First-principles data

## anti-NiAs-type niobium(III) nitride, Ta_{Nb}, substituted fraction x = 1/18
GGA-PBE results
DOS near EF (about ±0.4 eV): 0.207 states/eV per atom

## SSe₂SnTeZr, two-dimensional structure
LDA results
DOS near EF (about ±0.4 eV): 0.244 states/eV per atom
E_mix (reference: ZrSnSSe₃ and ZrSnSTe₃ sheets of the same type): -17.20 meV atom⁻¹

## orthorhombic Be₃CuO₄ (Amm2), F_{O} (next to 4 Be), substituted fraction x = 1/16
GGA-PBEsol results
remark: doubtful
DOS near EF (about ±0.4 eV): 0.343 states/eV per atom

## V2CP MAX phase (P63/mmc)
PW91 results
DOS near EF (about ±0.4 eV): 0.492 states/eV per atom

## cubic Li₂MgTl (Fm3̄m), Zn_{Tl}, 12.5% Zn substitution
GGA-PBEsol results
remark: doubtful
DOS near EF (about ±0.4 eV): 0.302 states/eV per atom

## monoclinic AgCu₂Sn (P2₁/m)
optB88-vdW results
DOS near EF (about ±0.4 eV): 0.246 states/eV per atom

## cubic IrMo₆Pt (Pm3̄), Ag_{Pt}, substituted fraction x = 1/4
r²SCAN results
remark: doubtful: the average over energy may be far from the value at the Fermi level itself, and can even change the other way
DOS near EF (about ±0.4 eV): 1.013 states/eV per atom

## orthorhombic ordered Si₀.₅Ge₀.₅ (Iba2)
GGA-PBEsol results
DOS near EF (about ±0.4 eV): 0.195 states/eV per atom

## Mo2CuAl5 (P4/mmm), Hg substituting for Al (next to 6 Al, 2 Cu and 4 Mo), 20% Hg
LDA results
remark: doubtful
DOS near EF (about ±0.4 eV): 0.424 states/eV per atom

## BaCaCd4Sb4 (P2/m)
rSCAN results
DOS near EF (about ±0.4 eV): 0.030 states/eV per atom

## orthorhombic CoMg₂O₅Zn₂ (Imm2)
LDA results
remark: doubtful
DOS near EF (about ±0.4 eV): 0.321 states/eV per atom
spin polarization near EF: -89.81 %

## cubic Bi₂Rb (Fd3̄m), Cd_{Bi}, 6.25% Cd substitution
revTPSS results
remark: doubtful
DOS near EF (about ±0.4 eV): 0.406 states/eV per atom

## SnSi4GeC4 (Cm)
GGA-PBE results
DOS near EF (about ±0.4 eV): 0.087 states/eV per atom
ΔE_mix vs. Imm2 SnSi₄Ge₅ and Imm2 SnSi₄C₅: 192.0 meV atom⁻¹

## tetragonal tungsten digermanide (I4/mmm), Vac_{W}×, 27-atom simulation cell
LDA results
DOS near EF (about ±0.4 eV): 0.255 states/eV per atom

## Au3Cu3Sn5Bi (P3m1), Ag substituting for Au (site 2 of 3), 16.7% Ag
rSCAN results
DOS near EF (about ±0.4 eV): 0.357 states/eV per atom

## Ir4Al3Ga (Im-3m)
r2SCAN+rVV10 results
remark: doubtful
DOS near EF (about ±0.4 eV): 0.257 states/eV per atom

## orthorhombic B₄GeLi (Pmmm)
GGA-PBE results
DOS near EF (about ±0.4 eV): 0.263 states/eV per atom

## cubic Nb₂Zr (Fd3̄m)
LDA results
DOS near EF (about ±0.4 eV): 1.515 states/eV per atom

## rhombohedral NiPtTe₂ (R3m), Vac_{Pt}×, 28-atom simulation cell
GGA-PBEsol results
DOS near EF (about ±0.4 eV): 0.505 states/eV per atom

## orthorhombic Ir₃O₈Rh (Cmmm), Vac_{Ir}× (site 2 of 2), 24-atom simulation cell
LDA results
DOS near EF (about ±0.4 eV): 0.534 states/eV per atom

## rhombohedral BiO₃Ru (R3c)
rev-vdW-DF2+U results
DOS near EF (about ±0.4 eV): 0.699 states/eV per atom

## B20 manganese silicide (P2₁3), Si_{Mn}×, 32-atom simulation cell
GGA-PBEsol results
DOS near EF (about ±0.4 eV): 0.730 states/eV per atom
spin polarization near EF: -23.01 %
total spin magnetic moment of the cell: 12.5 μ_B
maximum local spin moment: 0.916 μ_B

## L12 Fe3Pt (Pm-3m)
GGA-PBE results
DOS near EF (about ±0.4 eV): 1.168 states/eV per atom
spin polarization near EF: -29.55 %
maximum local spin moment: 2.599 μ_B
experiment: ordered moment 2.7 μB (for Fe)

## cubic nickel disilicide (Fm3̄m)
GGA-PBEsol results
DOS near EF (about ±0.4 eV): 0.284 states/eV per atom

## 312 MAX phase C₂GeTi₃, Zr_{Ti} (3-fold site), 16.7% Zr substitution
GGA-PBEsol results
DOS near EF (about ±0.4 eV): 0.299 states/eV per atom

## trigonal CGe₄Si₃ (P3m1), Mn_{Si} (site 1 of 3), 8.33% Mn substitution
GGA-PBEsol results
DOS near EF (about ±0.4 eV): 0.164 states/eV per atom
spin polarization near EF: 14.58 %
total spin magnetic moment of the cell: 3.436 μ_B
maximum local spin moment: 3.082 μ_B

## orthorhombic N₄ScTi₃ (Cmmm), C_{N} (next to 1 Sc and 5 Ti), 25% C substitution
RPBE results
DOS near EF (about ±0.4 eV): 0.310 states/eV per atom

## Si3C (P-4m2), neutral Si vacancy (next to 4 Si), 32-atom cell
GFN1-xTB (tight binding) results
DOS near EF (about ±0.4 eV): 0.085 states/eV per atom

## cubic Au₂Bi (Fd3̄m), Vac_{Bi}×, 24-atom simulation cell
GGA-PBEsol results
DOS near EF (about ±0.4 eV): 0.319 states/eV per atom

## NbMoS4 (Cm), Ta substituting for Nb, 25% Ta
r2SCAN+D3(BJ) results
remark: doubtful
DOS near EF (about ±0.4 eV): 0.400 states/eV per atom

## hexagonal MoSe₄V (P6̄m2), Cr_{Mo}, substituted fraction x = 1/4
PBE+D3(BJ) results
DOS near EF (about ±0.4 eV): 0.303 states/eV per atom
spin polarization near EF: -18.90 %
total spin magnetic moment of the cell: 3.409 μ_B
maximum local spin moment: 0.832 μ_B

## trigonal ordered Sn₀.₂₅Ge₀.₇₅ (P3m1), Sn_{Ge}× (site 5 of 6), 32-atom simulation cell
vdW-DF-cx results
remark: doubtful
DOS near EF (about ±0.4 eV): 0.125 states/eV per atom